First-principles data

InTi<sub>2</sub>N(10-10) [P6<sub>3</sub>/mmc, no. 194] was studied in the study of adsorption in HSE06 (starting from r²SCAN's structures), where its HSE06 adsorption energy of H equals -0.58 eV, its E<sub>ads</sub> of OH (HSE06) equals -1.35 eV and its HSE06 adsorption energy of H relative to that of OH equals 0.77 eV.

Lu<sub>31</sub>SbO<sub>64</sub> [Cm, no. 8] was studied in HSE06 hybrid DFT, where its computed E<sub>gap</sub> equals 4.42 eV.

Within r2SCAN meta-GGA, NbMg<sub>2</sub>N<sub>3</sub>(131) [Cc, no. 9] is found to have a surface energy γ of 1.27 J/m^2.

Within HSE06 hybrid DFT, Al<sub>2</sub>CO [P6<sub>3</sub>mc, no. 186] is found to have a computed E<sub>gap</sub> of 2.49 eV.

Pt<sub>7</sub>ScCa<sub>2</sub>As<sub>3</sub> [I-4m2, no. 119] was studied in r2SCAN meta-GGA, where its total magnetic moment per atom equals 0.00 μB/atom.

wolframite-type MoMgO<sub>4</sub>(010) was studied in r²SCAN+U, where its surface energy γ equals 0.59 J/m^2.

Within r²SCAN+rVV10, the (11-2) surface of AsSe2 [C2] is found to have a surface energy γ of 0.37 J/m^2.

Within r2SCAN meta-GGA, V<sub>2</sub>TiO<sub>7</sub> [Pa-3, no. 205] is found to have a density of 2.77 g cm⁻³, a formation energy ΔE<sub>cp</sub> relative to the most competing phases of -20 meV atom⁻¹ and an atomization energy per atom of 6.14 eV/atom.

Within DD-r²SCANH, Bi<sub>4</sub>Ag<sub>3</sub>Dy<sub>3</sub> [I-43d, no. 220] (remark: 4f levels left out) is found to have a computed E<sub>gap</sub> of 0.82 eV.

Within an estimate of Ce³⁺'s light (r²SCAN+U ΔSCF and a learned potential's force constants), KSr2Si4O10F [P-1] is found to have an estimated Stokes shift for trivalent cerium of 0.40 eV and an estimated PL linewidth of each Ce(III) doublet component at T = 300 K of 249 meV.

Within r2SCAN meta-GGA, dilute-limit O incorporation in MoYN<sub>2</sub> [Pnma, no. 62] is found to have a heat of solution of oxygen on the nitrogen sublattice of -4.46 eV, an enthalpy of solution of O substituting for N at the solubility limit of 0.18 eV and a misfit volume of substitutional oxygen on the nitrogen sublattice of 0.0 Å3.

Within r²SCAN+rVV10, HgTeSe2 [C2/m] is found to have a shear modulus of elasticity of 18 GPa and a Young's modulus (Y) of 45 GPa.